{"formula": "cubic KCsO", "sg": "F4̄3m, #216", "case": "(111) plane strained biaxially by +1.6%", "xc": "LDA", "energy relative to the unstrained cell [meV/atom]": 0.066, "mean in-plane stress, positive in tension [GPa]": 0.089}
{"formula": "monoclinic SnSSe", "sg": "C2/m, #12", "case": "uniaxially strained by +1% along [010]", "xc": "PBE", "remark": "doubtful: it includes the strain energy of another functional's geometry", "energy relative to the unstrained cell [meV/atom]": -0.533}
{"formula": "tetragonal NbZrCN", "sg": "P4/mmm, #123", "xc": "PBEsol", "density [g/cm³]": 7.590, "mean distance to the nearest neighbour [Å]": 2.238, "lattice constant a [Å]": 3.205, "lattice constant c [Å]": 4.477, "mean distance from the Zr site to its 6 nearest neighbours [Å]": 2.257}
{"formula": "matlockite-type BaFBr", "sg": "P4/nmm, #129", "case": "uniaxially strained by -2.4% along [110]", "xc": "HSE06", "calculated smallest direct gap [eV]": 5.946, "lab value": "unstrained BaFBr (P4/nmm): band gap 8.3 eV (excitation spectrum threshold)"}
{"formula": "BiInSeTe2", "case": "sheet", "xc": "PBE+D3(BJ)", "remark": "doubtful", "ionization potential [eV]": 5.44}
{"formula": "orthorhombic Mn₃W₃B₄", "sg": "Amm2, #38", "case": "+3% axial strain along [001] at fixed cross-section", "xc": "PBEsol", "density of states within about 0.2 eV of the Fermi level [states/eV per atom]": 0.564, "spin polarisation near the Fermi level [%]": 14.42, "largest spin moment on one atom [μB]": 1.976, "energy relative to the unstrained cell [meV/atom]": 13.47, "uniaxial stress, positive in tension [GPa]": 13.99}
{"formula": "orthorhombic TiSnO₄", "sg": "Pmn2₁, #31", "xc": "PBE", "calculated band gap [eV]": 1.70}
{"formula": "rhombohedral ordered Mg₀.₅Cd₀.₅S", "sg": "R3̄m, #166", "case": "(0001) plane strained biaxially by +1.5%, remaining dimensions unchanged", "xc": "PBE", "remark": "without LO-TO splitting", "highest zone-center phonon [cm-1]": 262}
{"formula": "cubic TaBiPb₂O₆", "sg": "Fm3̄m, #225", "xc": "SevenNet-l3i5 (machine-learned potential)", "formation energy [eV/atom]": -1.63}
{"formula": "Cd4SSe2Te", "sg": "Cm", "xc": "HSE06@PBE", "calculated band gap [eV]": 1.10}
{"formula": "RuRhCo2", "sg": "P3m1", "xc": "SevenNet-l3i5 (machine-learned potential)", "elastic constant C44 [GPa]": 74.53, "Poisson's ratio (Hill average)": 0.355, "longitudinal speed of sound in a polycrystal [km/s]": 5.812, "transverse speed of sound in a polycrystal [km/s]": 2.755, "elastic Debye temperature [K]": 395.1}
{"formula": "orthorhombic ZnMg₂O₃", "sg": "Immm, #71", "case": "(010) plane strained biaxially by +1%", "xc": "rigid-ion Morse (force field)", "energy relative to the unstrained cell [meV/atom]": 1.863, "mean in-plane stress, positive in tension [GPa]": 3.097}